DFT results

Fe$_{3}$Al [No. 225], biaxial ε$_{∥}$ = +1.2%, (111) plane | HSE06 | volume 12.7 Å^3/atom
Cs2AuBr [Fm-3m] | PBEsol | volume 37.6 Å^3/atom
Cd$_{6}$S$_{4}$TeSe [No. 8] | PBEsol | volume 26.6 Å^3/atom
ScAu$_{2}$Sb [No. 139] | r2SCAN+SOC | volume 19.8 Å^3/atom
ordered AlAs$_{0.2}$Sb$_{0.8}$ [No. 160], biaxial ε$_{∥}$ = -2.4%, (0001) plane | PET-MAD-S 1.6 (machine-learned potential) | volume 27.2 Å^3/atom
ordered Ge$_{0.1}$Si$_{0.9}$ [No. 44] | GFN1-xTB (tight binding) | volume 22.2 Å^3/atom
Ti$_{3}$Cu$_{4}$Ga$_{2}$ [No. 189] | PBEsol | volume 13.9 Å^3/atom
Ta$_{6}$NiPt$_{3}$ [No. 38] | EAM (force field) | volume 16.7 Å^3/atom
cubic antiperovskite Ca3GeO [Pm-3m] | r2SCANh | volume 20.8 Å^3/atom; vs lab value: volume = 21.14 Å³/atom (diffraction)
Be2Hg4Se5Te [P3m1] | r²SCAN | volume 26.1 Å^3/atom
NaCaLuH6 [P-6], -1.5% biaxial strain in the (0001) plane | r²SCAN | volume 10.5 Å^3/atom
ordered Mg$_{0.2}$Zn$_{0.8}$Te [No. 119] | PET-MAD-S 1.6 (machine-learned potential) | volume 29.5 Å^3/atom
W$_{3}$Ru$_{5}$ [No. 187] | PET-OMAD-S (machine-learned potential) | volume 14.2 Å^3/atom
WInO$_{4}$ [No. 65], biaxial ε$_{∥}$ = +1%, (001) plane | PET-MAD-S 1.6 (machine-learned potential) | volume 12.0 Å^3/atom
cubic MnZrF$_{6}$, biaxial ε$_{∥}$ = -0.5%, (001) plane | HSE06 | volume 17.4 Å^3/atom
1T-PdSe$_{2}$ [No. 164] | r2SCAN+rVV10 | volume 19.9 Å^3/atom; vs lab value: PdSe2 (Pbca): volume = 21.20 Å³/atom (diffraction)
Mo$_{2}$TiSi$_{3}$ [No. 38], +1.5% strain applied along the [010] axis | r²SCAN | volume 14.3 Å^3/atom
In4Al2AsSb5 [P3m1], -1% biaxial strain in the (0001) plane | r2SCAN+D3(BJ) | volume 31.1 Å^3/atom
W$_{2}$MoGeC$_{4}$ [No. 156], biaxial ε$_{∥}$ = +0.5%, (11$\bar{2}$0) plane | PBEsol | volume 12.5 Å^3/atom
Ta$_{2}$W$_{2}$Ag [No. 139] | optB86b-vdW | volume 17.0 Å^3/atom
SrPdCuGe2 [I-4m2], at 12 GPa | LDA | volume 16.5 Å^3/atom
Ta$_{2}$Ti$_{2}$MoP$_{5}$ [No. 187] | PET-OMat-S (machine-learned potential) | volume 15.4 Å^3/atom
MgGa2SiN4 [I-42m] | r²SCAN | volume 10.9 Å^3/atom
LaCoAl$_{5}$ [No. 123] | r²SCAN | volume 18.5 Å^3/atom